Computed values

* MgCdPb2P4 (#82): HISS computed energy band gap 0.93 eV
* GaBAsSb (#25): r2SCAN meta-GGA V/N 20.6 Å³ per atom
* Mg6Ga2N (#225): HSE06 hybrid DFT (remark: without LO-TO splitting) highest phonon wavenumber at q = 0 (without LO–TO splitting) 487 cm⁻¹
* TaV3CN (Cm): OFR2 (remark: doubtful: it includes the strain energy of another functional's geometry) E_f -0.80 eV atom⁻¹
* NaGeH (#11): HSE06 hybrid DFT V/N 17.8 Å³ per atom
* Hg3Mg4Se7 (#146): HSE06 hybrid DFT computed energy band gap 1.80 eV
* MoAsP (#12): r2SCAN meta-GGA average nearest-neighbor distance at the 9-coordinate Mo site 2.616 Å
* HfCoV2Ge2 (I4mm): r2SCAN meta-GGA density of states N(E) averaged over approximately EF ± 0.4 eV 0.832 states/eV per atom, maximum zone-centre phonon frequency ω_max of the modelled cell 310.8 cm⁻¹
* BAl3N2As2 (#156): r2SCAN meta-GGA wavenumber of the lowest-lying optical phonon at the Brillouin zone centre (negative if imaginary) -331.3 cm⁻¹
* GaAlSb2 (#160), at 4 gigapascals: r2SCAN meta-GGA relative volume variation -6.124 %
* KYSe2 (#12): TM computed energy band gap 2.05 eV
* BaSrLa2Au8 (#71): PET-MAD-S 1.6 (machine-learned potential) E_f -0.86 eV atom⁻¹
* LiIn2AlCl6 (Fm-3m): DFT-LDA E_f -1.47 eV atom⁻¹
* SnSb4Se7 (#164): r2SCAN meta-GGA computed energy band gap 0.19 eV
* Ti5Cr (#2): SevenNet-l3i5 (machine-learned potential) GH 21.09 GPa, modulus of elasticity (Hill average) 59.69 GPa, Poisson's ratio (Voigt–Reuss–Hill average) 0.415, aggregate compressional wave velocity VP 5.402 km s⁻¹, polycrystalline transverse sound velocity 2.061 km s⁻¹, θD from elastic constants 274.9 K
* 2H-gold: r2SCAN meta-GGA density of states N(E) averaged over approximately EF ± 0.2 eV 0.279 states/eV per atom, average electron speed at the Fermi level 13.97 10⁵ m/s, GH 23.92 GPa, modulus of elasticity (Hill average) 68.22 GPa, Poisson's ratio (Voigt–Reuss–Hill average) 0.426, aggregate compressional wave velocity VP 3.156 km s⁻¹; vs expt.: Au (Fm-3m): shear modulus = 27 GPa, Young's modulus = 77 GPa (293 K), Poisson's ratio = 0.44 (293 K), longitudinal speed of sound = 3.37 km/s
* BaSr5Si2O10 (#42), -3.6% (001) biaxial strain: SOGGA11 average high-frequency dielectric constant 3.569, n_avg (long-wavelength limit, mean over directions) 1.889
* Hf4CuGa (#97): HSE06 hybrid DFT density of states N(E) averaged over approximately EF ± 0.2 eV 0.572 states/eV per atom, GH 45.46 GPa, modulus of elasticity (Hill average) 121.0 GPa, elastic stiffness constant C11 194.8 GPa, elastic stiffness constant C12 75.55 GPa, elastic stiffness constant C13 90.01 GPa
* NiPdAg2O4 (#10), +2% (001) biaxial strain: PET-MAD-S 1.6 (machine-learned potential) wavenumber of the lowest-lying optical phonon at the Brillouin zone centre (negative if imaginary) -92.08 cm⁻¹
* CaPbTi2O6 (#38): PET-OMAD-S (machine-learned potential) GH 43.96 GPa, modulus of elasticity (Hill average) 111.9 GPa, Poisson's ratio (Voigt–Reuss–Hill average) 0.273, aggregate compressional wave velocity VP 4.888 km s⁻¹, polycrystalline transverse sound velocity 2.732 km s⁻¹, θD from elastic constants 391.4 K
* Ca6PdSb2Au3 (Immm): r2SCAN meta-GGA V/N 25.3 Å³ per atom
* Y3LuCo4 (#8), at 7.5 gigapascals: r2SCAN-L density of states N(E) averaged over approximately EF ± 0.2 eV 0.850 states/eV per atom
* AgMnO2 (C2/m), -1% biaxial strain in the (100) plane: PET-OMat-S (machine-learned potential) (remark: not the ground state) V/N 13.1 Å³ per atom
* KBaSrLa3Ca6 (#107): DFT (PBEsol) E_f 0.14 eV atom⁻¹
* Ac2YTl3Te6 (#12), +2% (010) biaxial strain: r2SCAN meta-GGA computed Eg^dir 2.001 eV
* Y2ScRh3Ni6 (C2/m): optB86b-vdW (remark: doubtful: it includes the strain energy of another functional's geometry) E_f -0.38 eV atom⁻¹
* B2PAs (#122), [110] axis strained uniaxially by -4.5%: DFT (PBEsol) (remark: doubtful) average high-frequency dielectric constant 9.738, n_avg (long-wavelength limit, mean over directions) 3.120
* CGe2Si5 (P3m1): HSE06 hybrid DFT wavenumber of the lowest-lying optical phonon at the Brillouin zone centre (negative if imaginary) 73.98 cm⁻¹
* BaRa3F8 (Pm-3m): DFT (PBEsol) V/N 20.7 Å³ per atom
* MgSnBr6 (#148), -1.5% (0001) biaxial strain: r2SCAN+D3(BJ) computed energy band gap 1.71 eV
* W8SiGe3 (P422): TM E_f 0.09 eV atom⁻¹
* Mg2AgInSe4 (#121): DFT (PBEsol) V/N 26.7 Å³ per atom